Calculated properties

trigonal Ga3As2P (space group P3m1), lattice fixed to that of In3As2P
functional: GFN1-xTB (tight binding)
incompressibility: 27 GPa

CoAuCu2Zn4 (space group Pmmm)
functional: SevenNet-l3i5 (machine-learned potential)
incompressibility: 129 GPa

PtSe (space group P42/mmc)
functional: DFT (PBEsol)
incompressibility: 120 GPa

monoclinic VScCl8 (space group P2)
functional: PBE+D3(BJ)
incompressibility: 14 GPa

epsilon-indium monoselenide
functional: PBE+D3(BJ)
incompressibility: 27 GPa
expt.: InSe (R3m): bulk modulus = 34.6 GPa (the Reuss average, a lower bound, from the elastic constants)

hexagonal ordered In0.5Ga0.5Se (space group P-6m2)
functional: PBE+D4
incompressibility: 26 GPa

cubic Cd3Pd (space group Pm-3m)
functional: DFT (PBE)
incompressibility: 83 GPa

alpha-tungsten
functional: DFT (PBEsol)
incompressibility: 324 GPa
expt.: bulk modulus = 310 GPa (bcc, 298 K)

tetragonal Ba2SbF (space group P4/mmm)
functional: SevenNet-0 (machine-learned potential)
incompressibility: 30 GPa

WV2 (space group Fd-3m)
functional: PET-OMAD-S (machine-learned potential)
incompressibility: 230 GPa

orthorhombic NiIrGe2 (space group Pmc21)
functional: PET-OMat-S (machine-learned potential)
incompressibility: 150 GPa

Fe4Co3Pd (space group Cmmm)
functional: MACE-MPA-0 (machine-learned potential)
incompressibility: 193 GPa

GaAlNP (space group R3m)
functional: PET-OMAD-S (machine-learned potential)
incompressibility: 116 GPa

tetragonal Hf2GdGe2 (space group I4/mmm)
functional: PET-OMat-S (machine-learned potential)
incompressibility: 89 GPa

hexagonal vanadium nitride (space group P63mc)
functional: DFT (PBEsol)
incompressibility: 249 GPa
expt.: VN (Fm-3m): bulk modulus = 267.7 GPa (film, from elastic constants measured by line-focus acoustic microscopy)

CsCl-type ZrNi
functional: DFT (PBEsol)
incompressibility: 150 GPa

Hg2ZnTe3 (space group I-4m2)
functional: PET-MAD-S 1.6 (machine-learned potential)
incompressibility: 42 GPa

tetragonal Ga4Pb (space group P4/nbm)
functional: MACE-MPA-0 (machine-learned potential)
incompressibility: 41 GPa

cubic AlInO3 (space group Pm-3m)
functional: DFT (r2SCAN)
incompressibility: 206 GPa

trigonal BiSnCuAu (space group P3m1)
functional: PET-MAD-S 1.6 (machine-learned potential)
incompressibility: 82 GPa

CuAu-I ordered In0.5Ga0.5As
functional: DFT (r2SCAN)
incompressibility: 65 GPa

tetragonal PbSn2Ca (space group P4/mmm)
functional: PET-OMat-S (machine-learned potential)
incompressibility: 42 GPa

monoclinic ordered ScTa0.5Nb0.5O4 (space group P2)
functional: SevenNet-0 (machine-learned potential)
incompressibility: 165 GPa

orthorhombic AlIn2N3 (space group Immm)
functional: DFT (r2SCAN)
incompressibility: 206 GPa